First-principles data

We ran HSE06 on tetragonal PdK2I4 [P4/mmm] and found that its computed minimum direct energy gap is 1.92 eV.

When orthorhombic PbSr2Se3 [Immm] is calculated with HSE06, the computed minimum direct energy gap is 2.61 eV and the computed fundamental gap including spin–orbit effects is 2.10 eV.

When cubic Ca3SbI3 [Pm-3m] is calculated with HSE06, the computed minimum direct energy gap is 2.06 eV.

When tetragonal AlSbO4 [I41md] is calculated with HSE06, the computed minimum direct energy gap is 3.46 eV.

We ran HSE06 on monoclinic Al2GaRbTe5 [Cm] and found that its computed minimum direct energy gap is 1.53 eV.

When AsTeI [Pnma] is calculated with r²SCAN+D4, the computed minimum direct energy gap is 1.03 eV.

When Rb2PtI6 [I4/m] is calculated with HSE06, the computed minimum direct energy gap is 1.47 eV. In the lab, Rb2PtI6 (Fm-3m) shows an optical gap of 1.33 eV (powder).

We ran HSE06 on orthorhombic Cu2SiSe3 [Imm2] and found that its computed minimum direct energy gap is 0.66 eV, its density is 5.16 g/cm3 and its decomposition energy (negative if stable) is 13 meV atom⁻¹. In experiments on Cu2SiSe3 (β, monoclinic, Cc), the density is 5.15 g/cm³.

We ran HSE06 on monoclinic MoHgO4 [C2/c] and found that its computed minimum direct energy gap is 3.84 eV.

When orthorhombic YOBr3 [Cmc21] is calculated with HSE06, the computed minimum direct energy gap is 2.31 eV.

When KFeSe2 [I-4m2] is calculated with HSE06, the computed minimum direct energy gap is 1.79 eV.

When cubic CdAc2Se4 [Fd-3m] is calculated with HSE06, the computed minimum direct energy gap is 1.47 eV.

We ran HSE06 on orthorhombic Ag3KO2 [Ibam] and found that its computed minimum direct energy gap is 1.75 eV.

We ran HSE06 on monoclinic ThOBr2 [P21/m] and found that its computed minimum direct energy gap is 5.18 eV.

We ran HSE06+D3 on hexagonal Zn4NaAsTe3 [P63mc] and found that its computed minimum direct energy gap is 2.10 eV, its computed fundamental gap including spin–orbit effects is 1.85 eV, its density is 5.58 g/cm3 and its decomposition energy (negative if stable) is 32 meV atom⁻¹.

We ran r2SCAN on MgSiO3 ilmenite and found that its computed minimum direct energy gap is 7.21 eV. Experiment gives MgSiO3 (enstatite, Pbca) a band gap of 8.8 eV (300 K, normal-incidence specular reflectance).

When triclinic TaScMg2O6 [P-1] is calculated with HSE06, the computed minimum direct energy gap is 5.81 eV.

When trigonal Ge7Si5 [P31m] is calculated with HSE06, the computed minimum direct energy gap is 0.99 eV.

We ran HSE06 on Cd2Nb2O7 [Fd-3m] and found that its computed minimum direct energy gap is 4.01 eV.

We ran r2SCAN on ZnGeO3 ilmenite and found that its computed minimum direct energy gap is 3.36 eV.

When trigonal AgLi5As2 [P3m1] is calculated with HSE06, the computed minimum direct energy gap is 1.37 eV and the density is 3.74 g/cm3.

We ran HSE06 on cubic ZnTe [F-43m] and found that its computed minimum direct energy gap is 2.32 eV. As measured, it has a band gap of 2.26 eV (298 K).

When LiZnI5 [C2] is calculated with HSE06, the computed minimum direct energy gap is 2.12 eV.

When tetragonal AlAgGeTe4 [I-4] is calculated with HSE06, the computed minimum direct energy gap is 1.76 eV.